DFT results

DFT (PBEsol) run on LiSbTe2 (space group R-3m) finished: Hill shear modulus = 21.77 GPa, E_Hill = 54.14 GPa, C11 = 71.73 GPa, C12 = 19.67 GPa, C13 = 21.89 GPa
r2SCAN meta-GGA run on MgScCuP2 (space group P3m1) finished: electronic density of states near the Fermi level (within about 0.2 eV) = 0.057 states/eV per atom
DFT (PBEsol) run on Li3LaAs2 (space group P-3m1) finished: mean atomic volume = 18.6 Å³/atom
r2SCAN meta-GGA run on La2Ir (space group Pnnm) finished: electron-phonon resistivity at 300 K = 76.7 μΩ-cm
r2SCAN meta-GGA run on Ga3AlAs2Sb2 (space group P3m1), -3% isotropic strain within the (11-20) plane finished: mean atomic volume = 24.8 Å³/atom
DFT (PBEsol) run on CsAg2Cl3 (space group Immm), cell parameters taken from RbAg2Cl3 (remark: without LO-TO splitting) finished: top zone-centre optical mode = 245 cm-1
DFT-LDA run on TiWS2Te2 (space group P-6m2) finished: net magnetization = 0.00 μ_B/atom
DFT (PBEsol) run on ScInN2 (space group I4_1/amd) finished: bulk modulus = 195 GPa
DFT (PBEsol) run on Zr3NbAg2 (space group P4/mmm) finished: theoretical band-gap energy = 0.00 eV
DFT (PBEsol) run on W3Rh5 (space group Amm2), at p = 4.5 GPa finished: mean atomic volume = 14.0 Å³/atom
DFT (PBEsol) run on RbK2Ag3Sb2 (space group R-3m) (remark: doubtful) finished: direction-averaged optical dielectric constant = 9.140, orientationally averaged refractive index in the long-wavelength limit = 3.023
DFT-LDA run on h-BN (space group P63/mmc), +4.5% shear strain between [0001] and [1-100] finished: strain energy per atom = 0.355 meV/atom, shear stress = 0.284 GPa
r2SCAN meta-GGA run on BaSi2 (space group P6/mmm), uniaxial strain ε = -0.5% along [11-20] (remark: without LO-TO splitting) finished: top zone-centre optical mode = 430 cm-1 [observed: BaSi2 (orthorhombic, Pnma): highest zone-centre phonon = 486 cm⁻¹ (film, Raman microscopy)]
DFT (PBEsol) run on Ni5SiP (space group P4/mmm) (remark: without LO-TO splitting) finished: top zone-centre optical mode = 405 cm-1
MS1 run on CsRbAg2BrCl3 (space group Cm) finished: ΔE_f = -1.25 eV per atom
PET-OMAD-S+D3(BJ) (machine-learned potential) run on BaCa3ZnTe5 (space group Cm) finished: mean atomic volume = 30.2 Å³/atom